PrN (Fm-3m): theory against experiment

### Lattice constant a
| source | value | notes |
|---|---|---|
| GGA-PBEsol | 4.975 Å | calculated |
| GGA-PBE | 5.07 Å | calculated |
| measured | 5.302 Å | diffraction |
| measured | 5.17 Å | - |
| measured | 5.15 Å | rock salt |

### Density
| source | value | notes |
|---|---|---|
| GGA-PBE | 7.895 g/cm³ | calculated |
| GGA-PBEsol | 8.355 g/cm³ | calculated |
| measured | 7.46 g/cm³ | cubic, 298 K |
| measured | 7.467 g/cm³ | NaCl type |
| measured | 7.49 g/cm³ | cubic, theoretical density |
| measured | 7.465 g/cm³ | X-ray |

### Volume
| source | value | notes |
|---|---|---|
| GGA-PBE | 16.29 Å³/atom | calculated |
| MACE-MPA-0 (machine-learned potential) | 17.68 Å³/atom | calculated |
| SevenNet-0 (machine-learned potential) | 17.78 Å³/atom | calculated |
| r²SCAN | 16.12 Å³/atom | calculated |
| GGA-PBEsol | 15.39 Å³/atom | calculated |
| measured | 17.12 Å³/atom | diffraction |